FeCo2InN (space group P4/mmm) | HSE06 hybrid DFT (remark: doubtful; without LO-TO splitting) | highest phonon wavenumber at q = 0 (without LO–TO splitting): 680 cm^-1
copper aluminum oxide (CuAlO₂) (space group Pna2₁, orthorhombic) | MACE-MPA-0 (machine-learned potential) (remark: without LO-TO splitting) | highest phonon wavenumber at q = 0 (without LO–TO splitting): 779 cm^-1 [experimental value: CuAlO2 (rhombohedral delafossite, R-3m): highest zone-centre phonon = 767.2 cm⁻¹ (Raman spectroscopy)]
Cd2BiCl (space group R3m) | DFT (PBEsol) (remark: without LO-TO splitting) | highest phonon wavenumber at q = 0 (without LO–TO splitting): 153 cm^-1
C₂CaCdO₆ (space group R-3, rhombohedral) | DFT (PBEsol) (remark: without LO-TO splitting) | highest phonon wavenumber at q = 0 (without LO–TO splitting): 1406 cm^-1
CuLi₈ (space group C2/m, monoclinic) | PET-OMat-S (machine-learned potential) (remark: without LO-TO splitting) | highest phonon wavenumber at q = 0 (without LO–TO splitting): 353 cm^-1
CoGe₄Ni₂ (space group C2/m, monoclinic) | MACE-MPA-0 (machine-learned potential) (remark: without LO-TO splitting) | highest phonon wavenumber at q = 0 (without LO–TO splitting): 245 cm^-1
Cu₄F₃H (space group Pm-3m, cubic) | PET-MAD-S 1.6 (machine-learned potential) (remark: without LO-TO splitting) | highest phonon wavenumber at q = 0 (without LO–TO splitting): 287 cm^-1
As₂BaCl₈ (space group C2/m, monoclinic) | PET-MAD-S 1.6+D3(BJ) (machine-learned potential) (remark: without LO-TO splitting) | highest phonon wavenumber at q = 0 (without LO–TO splitting): 384 cm^-1
ordered Y₂Si₀.₅Ge₀.₅Se (space group Cmmm, orthorhombic) | PET-OMat-S (machine-learned potential) (remark: without LO-TO splitting) | highest phonon wavenumber at q = 0 (without LO–TO splitting): 267 cm^-1
Nb2Ta3Mo4 (space group P-3m1) | DFT (PBEsol) (remark: without LO-TO splitting) | highest phonon wavenumber at q = 0 (without LO–TO splitting): 242 cm^-1
B1 yttrium nitride, (110) in-plane biaxial strain of +1.6% | DFT-LDA (remark: without LO-TO splitting) | highest phonon wavenumber at q = 0 (without LO–TO splitting): 198 cm^-1
Al₂As₄Ba₂Sr (space group C2/m, monoclinic) | PET-MAD-S 1.6 (machine-learned potential) (remark: without LO-TO splitting) | highest phonon wavenumber at q = 0 (without LO–TO splitting): 371 cm^-1
CuTi₂V₃ (space group R-3m, rhombohedral) | HSE06 hybrid DFT (remark: without LO-TO splitting) | highest phonon wavenumber at q = 0 (without LO–TO splitting): 345 cm^-1
HfNi₄Si₃ (space group Cmm2, orthorhombic) | r2SCAN meta-GGA (remark: without LO-TO splitting) | highest phonon wavenumber at q = 0 (without LO–TO splitting): 384 cm^-1
C₁₈H₈B₂N₄O₄ (space group P-1, triclinic) | rVV10 (remark: without LO-TO splitting) | highest phonon wavenumber at q = 0 (without LO–TO splitting): 3157 cm^-1
ordered In₀.₅Al₀.₅As (space group P3m1, trigonal), (11-20) in-plane biaxial strain of -2% | DFT (PBEsol) (remark: without LO-TO splitting) | highest phonon wavenumber at q = 0 (without LO–TO splitting): 355 cm^-1
Co₅FeZn₂ (space group I4/mmm, tetragonal) | MACE-MPA-0 (machine-learned potential) (remark: without LO-TO splitting) | highest phonon wavenumber at q = 0 (without LO–TO splitting): 250 cm^-1
Co₂MnPd₉ (space group P4/mmm, tetragonal) | r2SCAN meta-GGA (remark: without LO-TO splitting) | highest phonon wavenumber at q = 0 (without LO–TO splitting): 225 cm^-1
AuCdGa (space group Pnma, orthorhombic) | SevenNet-l3i5 (machine-learned potential) (remark: without LO-TO splitting) | highest phonon wavenumber at q = 0 (without LO–TO splitting): 140 cm^-1
Ni₄Zn₅ (space group I4/mmm, tetragonal) | PET-OMat-S (machine-learned potential) (remark: without LO-TO splitting) | highest phonon wavenumber at q = 0 (without LO–TO splitting): 233 cm^-1
Rb2CaMgSb2 (space group P-4m2) | PET-MAD-S 1.6 (machine-learned potential) (remark: without LO-TO splitting) | highest phonon wavenumber at q = 0 (without LO–TO splitting): 222 cm^-1
Cl₆KLiMn (space group P312, trigonal) | DFT (PBEsol) (remark: without LO-TO splitting) | highest phonon wavenumber at q = 0 (without LO–TO splitting): 366 cm^-1
Al₂MnV (space group P4/mmm, tetragonal) | DFT-LDA (remark: without LO-TO splitting) | highest phonon wavenumber at q = 0 (without LO–TO splitting): 365 cm^-1
AlAs₃BGa (space group Cm, monoclinic) | DFT (PBEsol) (remark: without LO-TO splitting) | highest phonon wavenumber at q = 0 (without LO–TO splitting): 605 cm^-1
AgAlScSn (space group Pmmm, orthorhombic) | SevenNet-l3i5 (machine-learned potential) (remark: without LO-TO splitting) | highest phonon wavenumber at q = 0 (without LO–TO splitting): 202 cm^-1
Ga₂InN₆Sc₃ (space group Amm2, orthorhombic) | PET-MAD-S 1.6 (machine-learned potential) (remark: without LO-TO splitting) | highest phonon wavenumber at q = 0 (without LO–TO splitting): 640 cm^-1
SnGe8Si3 (space group P3m1) | PET-MAD-S 1.6 (machine-learned potential) (remark: without LO-TO splitting) | highest phonon wavenumber at q = 0 (without LO–TO splitting): 392 cm^-1
BaGeO₅Zr (space group C2/c, monoclinic) | MACE-MPA-0 (machine-learned potential) (remark: without LO-TO splitting) | highest phonon wavenumber at q = 0 (without LO–TO splitting): 795 cm^-1
InMg₅Pd (space group P4/mmm, tetragonal) | DFT (PBEsol) (remark: without LO-TO splitting) | highest phonon wavenumber at q = 0 (without LO–TO splitting): 269 cm^-1
SSe₂Y₂ (space group C2/m, monoclinic) | PET-MAD-S 1.6 (machine-learned potential) (remark: without LO-TO splitting) | highest phonon wavenumber at q = 0 (without LO–TO splitting): 265 cm^-1
AlInO₃ (space group R3c, rhombohedral), ε_biax = -3% in the (10-10) plane, all other strains zero | r2SCAN meta-GGA (remark: without LO-TO splitting) | highest phonon wavenumber at q = 0 (without LO–TO splitting): 765 cm^-1
ordered Ba₀.₂₅Ca₀.₇₅MgSbH (space group I4mm, tetragonal) | DFT (PBEsol) (remark: without LO-TO splitting) | highest phonon wavenumber at q = 0 (without LO–TO splitting): 919 cm^-1